DFT results

Formula  Symmetry  System  Theory  Remark  Result  measured
monoclinic Cu2TiZr  Cm  Co substituting for Cu (site 1 of 3), 1 in every 12 substituted  r2SCAN  -  near-Fermi-level density of states (DOS, window half-width ≈ 0.4 eV) 0.928 states/eV per atom  -
GaIn3Se3Te  -  nanosheet  PBEsol  doubtful  electron affinity 4.00 eV  -
cubic ZnMgK2F6  Fm-3m  -  PBE+D3(BJ)  -  calculated band gap Eg 5.66 eV  -
WMoO4Br4  Pm  -  rev-vdW-DF2  -  cell volume per atom 25.0 Å³ per atom  -
trigonal AlInSb2  P3m1  (11-20) surface plane, 6.7 Å thick  PBEsol  -  electron affinity 4.52 eV  -
monoclinic BiSn3Ni3  Cm  (010) surface plane, 6.1 Å thick  r2SCAN  -  work function 4.45 eV  -
In3NAs2  P3m1  O substituting for N, 1 in 4  r2SCAN  -  lattice parameter a 4.185 Å; c-axis lattice parameter 9.930 Å; mean distance between the dopant and its 4 nearest neighbours 2.537 Å; relative change in mean atomic volume 3.361 %  -
MoAs  P63/mmc  -  PBEsol  -  near-Fermi-level density of states (DOS, window half-width ≈ 0.4 eV) 0.475 states/eV per atom  -
trigonal NbSiC2  P3m1  (11-20) surface plane, 8.0 Å thick  optB88-vdW  -  work function 4.53 eV  -
monoclinic ZnSn2O3  P2_1/m  nanosheet, 2 monolayers  HSE03  -  valence band maximum below the vacuum level 5.23 eV  -
BiSbTe3  P2/m  -  PET-OMat-S+D3(BJ) (machine-learned potential)  without LO-TO splitting  ω_max(Γ) 153 cm^-1  BiSbTe3 (alloy, R-3m): highest zone-centre phonon = 155.5 cm⁻¹ (Raman)
rhombohedral ScInO3  R3c  -  r2SCAN  -  elastic stiffness constant C44 76.88 GPa; VRH Poisson's ratio 0.317; isotropic aggregate VP 7.091 km s⁻¹; isotropic aggregate VS 3.673 km s⁻¹; Debye temperature (elastic) 531.4 K  -
trigonal Sn3CuAu2  P-3m1  (10-10) surface plane, 11.1 Å thick  r2SCAN  -  work function 4.46 eV  -
trigonal SnSi3C4  P3m1  (11-20) surface plane, 8.0 Å thick  LDA  -  electron affinity 4.87 eV  -
hexagonal MoSeTe  P-6m2  neutral Se antisite on the Te site, 24-site supercell  rev-vdW-DF2  -  calculated largest energy gap near the Fermi level 0.575 eV; calculated energy of the lowest unoccupied state relative to the highest occupied state 0.575 eV  -
Sn2SeS3  P-3m1  sheet, 1 layer  r²SCAN+D3(BJ)  -  cleavage energy Ecl 0.29 J/m2  -
wurtzite AlSb  -  (11-20) surface plane, 10.9 Å thick  HSE06@PBE  -  electron affinity 3.66 eV  AlSb (zincblende, F-43m): electron affinity = 3.65 eV
gamma-TiAl  P4/mmm  Si substituting for Al, 1 in 16  PBEsol  -  lattice parameter a 2.790 Å; c-axis lattice parameter 4.019 Å; mean distance between the dopant and its 12 nearest neighbours 2.771 Å; relative change in mean atomic volume -0.837 %  -
monoclinic Cd5MgTe5Se  Cm  -  PBE  -  ρ_calc 5.189 g/cc; mean nearest-neighbour (NN) spacing 2.771 Å; lattice parameter a 7.978 Å; b-axis lattice constant 13.84 Å; c-axis lattice parameter 7.555 Å; angle between the a and c axes of the conventional cell 90.05 deg  -
simple cubic Ge  Pm-3m  substitutional Si dopant, 1 in every 32 substituted  PBEsol  -  near-Fermi-level density of states (DOS, window half-width ≈ 0.4 eV) 0.463 states/eV per atom  -
triclinic Ga5AlP2As4  P1  -  r2SCAN  doubtful: it includes the strain energy of another functional's geometry  mixing energy relative to Ga3PAs2 and Al3PAs2 in the Imm2 structure 2.674 meV atom⁻¹  -
monoclinic W7TaN8  Pm  Bi substituting for W (site 1 of 7), 1 in every 14 substituted  r2SCAN  -  near-Fermi-level density of states (DOS, window half-width ≈ 0.4 eV) 0.312 states/eV per atom  -
TiTaNb4N6  P3m1  -  PET-MAD-S 1.6 (machine-learned potential)  -  K0 252 GPa  -
monoclinic In5P3Sb2  Cm  neutral In vacancy defect (site 4 of 5), vs. pure elements, 30 atoms/cell  PBEsol  doubtful  formation enthalpy 2.41 eV  -
orthorhombic NiPtCoFe  Pmmm  Au substituting for Pt, -1% equibiaxial strain parallel to (001), a {001} plane of the underlying tetragonal lattice, Au doping level 25%  PBEsol  -  near-Fermi-level density of states (DOS, window half-width ≈ 0.4 eV) 0.827 states/eV per atom; spin polarization near the Fermi level -51.14 %; net spin magnetisation per cell 22.06 μB; largest atomic spin magnetic moment 2.857 μB  -
monoclinic BiPb  P2_1/m  (010) surface plane, 13.4 Å thick  PBEsol  -  mean nearest-neighbour (NN) spacing 3.188 Å; film thickness (nucleus to nucleus) 11.29 Å; shortest interatomic distance 3.083 Å  -
orthorhombic MoWTe4  Pmn2_1  nanosheet, 1 layer thick  rev-vdW-DF2  -  work function 4.63 eV  -
monoclinic Al6AuPtLa2  Cm  -  MACE-MPA-0 (machine-learned potential)  -  K0 87 GPa  -
monoclinic TiZrS4  P2_1/m  (010) surface plane, 3.7 Å thick  PBEsol  -  mean nearest-neighbour (NN) spacing 2.313 Å; film thickness (nucleus to nucleus) 3.357 Å; shortest interatomic distance 2.198 Å  -
orthorhombic HfTi2CN2  Immm  -  PBE  -  lattice parameter a 3.097 Å; b-axis lattice constant 4.436 Å; c-axis lattice parameter 9.265 Å; ρ_calc 8.201 g/cc; mean nearest-neighbour (NN) spacing 2.179 Å; shortest interatomic distance 2.164 Å  -
Al4PAsSb2  Cm  (010) surface, 6.2 Å film  r2SCAN  -  mean nearest-neighbour (NN) spacing 2.454 Å; film thickness (nucleus to nucleus) 4.920 Å; shortest interatomic distance 2.317 Å  -
MgCd2Cl6  P-31m  sheet, 1 layer  r²SCAN+D3(BJ)  -  mean nearest-neighbour (NN) spacing 2.541 Å; geometric thickness (center to center of the outermost atoms) 2.850 Å; lattice parameter a 6.510 Å  -